Computed values

Task: estimate the LDA result for Co2PtPdSi2 (P-4m2).
Answer: average DOS within approximately ±0.4 eV of the Fermi level 0.649 states/eV per atom

Experimentally, KTa0.5Nb0.5O3 (alloy) has a refractive index of 2.275 (film, at 488 nm).
Task: estimate the PBEsol result for rhombohedral K<sub>2</sub>TaNbO<sub>6</sub> (R3m) (1 + 1 superlattice).
Answer: optical absorption threshold at 10 per micron 2.865 eV, refractive index at 589 nm 2.663 and extinction coefficient at 589 nm 0.001

Q: What does HISS give for tetragonal Sc<sub>2</sub>HfIn (P4/mmm)?
A: The calculated band gap is 0.00 eV.

When TaP (I41md) is measured, the band gap is 0 eV (metallic, no gap).
Q: What does r²SCAN give for TaP (I41md)?
A: The calculated band gap is 0.00 eV.